Calculated properties

Q: What does DFT (PBE) give for BaSb<sub>2</sub>O<sub>6</sub> (#162) (-1.2% biaxial strain parallel to (0001))?
A: The a-axis lattice constant is 5.326 Å, the lattice parameter c is 5.903 Å, the mass density is 5.461 g/cm^3, the nearest-neighbor distance averaged over all atoms is 2.095 Å, the shortest Ba–X distance (X in the first shell) is 2.722 Å and the longest Ba–neighbour distance in the first coordination sphere is 2.722 Å.
Experimentally, unstrained BaSb2O6 (P-31m) has a = 5.304, c = 5.76 Å (lower of two quoted experimental values).

Task: estimate the optB88-vdW result for Ga<sub>4</sub>SeTe<sub>5</sub> (#166).
Answer: volume per atom 27.5 A^3/atom

Task: estimate the DFT (r2SCAN) result for Ba<sub>2</sub>BiTaO<sub>6</sub> (#123).
Answer: mass density 7.956 g/cm^3, nearest-neighbor distance averaged over all atoms 2.255 Å, a-axis lattice constant 4.289 Å, lattice parameter c 8.629 Å and average of the 12 shortest interatomic distances from the Ba site 3.042 Å

Task: estimate the PBE+D3 result for MgZnO<sub>2</sub> (#65) (+0.8% biaxial strain parallel to (001)).
Answer: strain energy E<sub>s</sub> 0.580 meV/atom and mean in-plane stress (negative in compression) 0.888 GPa

Q: What does DFT (PBE) give for CoSbS (#198) (ε_[001] = -0.5%, uniaxial)?
A: The volume per atom is 16.6 A^3/atom.
In experiments on unstrained CoSbS (Pmn21), the volume is 17.15 Å³/atom (diffraction).

Q: What does WC give for KSnF<sub>3</sub> (#221)?
A: The CBM effective mass is 0.39 m_e.

Task: estimate the DFT (r2SCAN) result for LaLuO3 (C2/m) (+1% uniaxial strain along [100]).
Answer: longest La–neighbour distance in the first coordination sphere 2.630 Å and average transverse strain -0.322 %

Q: What does DFT (PBEsol) give for Hf<sub>2</sub>Ti<sub>2</sub>AlN<sub>3</sub> (#164) (+1.5% equibiaxial strain in (0001), other strain components zero)?
A: The nearest-neighbor distance averaged over all atoms is 2.258 Å, the shortest N–X distance (X in the first shell) is 2.099 Å and the longest N–neighbour distance in the first coordination sphere is 2.262 Å.

Task: estimate the DFT (PBEsol) result for In<sub>2</sub>AsSb (#160).
Answer: formation energy from the elements -0.11 eV/atom

Task: estimate the CHGNet 0.3.0+D3(BJ) (machine-learned potential) result for CoZnTe<sub>2</sub> (#115) (-1.5% biaxial strain parallel to (001)).
Answer: ω<sub>max</sub>(Γ) of the simulation cell 227.7 cm-1, strain energy E<sub>s</sub> 0.952 meV/atom and mean in-plane stress (negative in compression) -0.463 GPa

Task: estimate the DFT (PBE) result for ε-W<sub>2</sub>C (+1.5% biaxial strain parallel to (0001)).
Answer: volume per atom 12.8 A^3/atom

Task: estimate the PET-OMat-S (machine-learned potential) result for InGaAl4Sb6 (P3m1).
Answer: volume per atom 31.2 A^3/atom

Q: What does AM05 give for GaInY2N4 (P2/m) (remark: doubtful: it includes the strain energy of another functional's geometry)?
A: The formation energy from the elements is -0.75 eV/atom.

Task: estimate the DFT (r2SCAN) result for Hf<sub>3</sub>Ni<sub>2</sub>Si<sub>3</sub> (#63) (+2% biaxial strain parallel to (001)).
Answer: theoretical band-gap energy 0.00 eV

Task: estimate the Stillinger-Weber (force field) result for CdZn<sub>2</sub>Se<sub>3</sub> (#156).
Answer: volume per atom 24.3 A^3/atom

Q: What does DFT (PBEsol) give for TiPdSi<sub>2</sub> (#31) (uniaxial [100] strain of +3%, laterally clamped)?
A: The theoretical band-gap energy is 0.00 eV.

Q: What does MACE-MPA-0 (machine-learned potential) give for Si3Ge (P-4m2) (remark: without LO-TO splitting)?
A: The top zone-centre optical mode is 397 cm-1.
When Si0.75Ge0.25 (diamond-type random alloy, Fd-3m) is measured, the highest zone-centre phonon is 502 cm⁻¹ (film, 300 K, Raman scattering).

Task: estimate the DFT (PBEsol) result for Y<sub>2</sub>In<sub>3</sub>BN<sub>6</sub> (#8).
Answer: harmonic mean of the directional hole effective masses 1.139 m_e

Task: estimate the MACE-MPA-0 (machine-learned potential) result for InAlO<sub>3</sub> (#146).
Answer: single-crystal elastic constant C44 53.57 GPa

Task: estimate the DFT (r2SCAN) result for In<sub>4</sub>BP<sub>5</sub> (#8) (-2% biaxial strain parallel to (001)).
Answer: theoretical band-gap energy 0.56 eV

Task: estimate the WC result for spinel CdGa<sub>2</sub>O<sub>4</sub> (#227) (ε_[110] = +2%, uniaxial).
Answer: theoretical lowest direct band-gap energy E<sub>dir</sub> 1.484 eV
In the lab, unstrained CdGa2O4 (Fd-3m) shows a band gap of 3.5 eV (powder, diffuse reflectance).

Task: estimate the MACE-MPA-0 (machine-learned potential) result for MnCoPt<sub>6</sub> (#166) (remark: without LO-TO splitting).
Answer: top zone-centre optical mode 183 cm-1

Task: estimate the MS2 result for CrFeNi3Pt3 (P-4m2).
Answer: net magnetization 1.15 μB per atom

Task: estimate the HSE06@PBE result for 2H delafossite AuAlO<sub>2</sub> (-1% biaxial strain parallel to (0001)).
Answer: theoretical band-gap energy 1.50 eV

Task: estimate the DFT (PBEsol) result for Nb<sub>5</sub>CN<sub>4</sub> (#166).
Answer: mean density of states in a window of roughly ±0.2 eV centred on E<sub>F</sub> 0.430 states/eV per atom

Q: What does DFT (PBE) give for a free-standing 2D crystal of BSb?
A: The valence band maximum below the vacuum level is 4.50 eV.

Q: What does SevenNet-0 (machine-learned potential) give for Ca<sub>2</sub>TiBiO<sub>6</sub> (#225)?
A: The lowest optical-branch frequency at the BZ center (negative for an imaginary mode) is -226.6 cm-1.

Q: What does DFT (PBE) give for TaSnTe<sub>4</sub> (#10)?
A: The theoretical band-gap energy is 0.00 eV.

Task: estimate the DFT (PBE) result for SnPb2CGe2 (P3m1).
Answer: mean density of states in a window of roughly ±0.2 eV centred on E<sub>F</sub> 0.407 states/eV per atom

Task: estimate the LDA (VWN) result for L10 NiFe (#123) (ε_[100] = +0.5%, uniaxial).
Answer: net magnetization 1.54 μB per atom
As measured, unstrained Fe0.5Ni0.5 (alloy, Fm-3m) has a saturation moment per atom of 1.69 μB (experimental value quoted from Swartzendruber et al.).

Q: What does PET-OMat-S (machine-learned potential) give for Ti<sub>6</sub>GaSn (#187)?
A: The Hill-averaged shear modulus G<sub>H</sub> is 27.05 GPa, the isotropic Young's modulus in the Voigt–Reuss–Hill (VRH) scheme is 75.18 GPa, the single-crystal elastic constant C11 is 142.2 GPa, the single-crystal elastic constant C12 is 122.1 GPa, the single-crystal elastic constant C13 is 73.78 GPa and the single-crystal elastic constant C33 is 200.3 GPa.

Q: What does DFT-LDA give for Zr<sub>6</sub>AlSiC<sub>4</sub> (#187)?
A: The theoretical band-gap energy is 0.00 eV.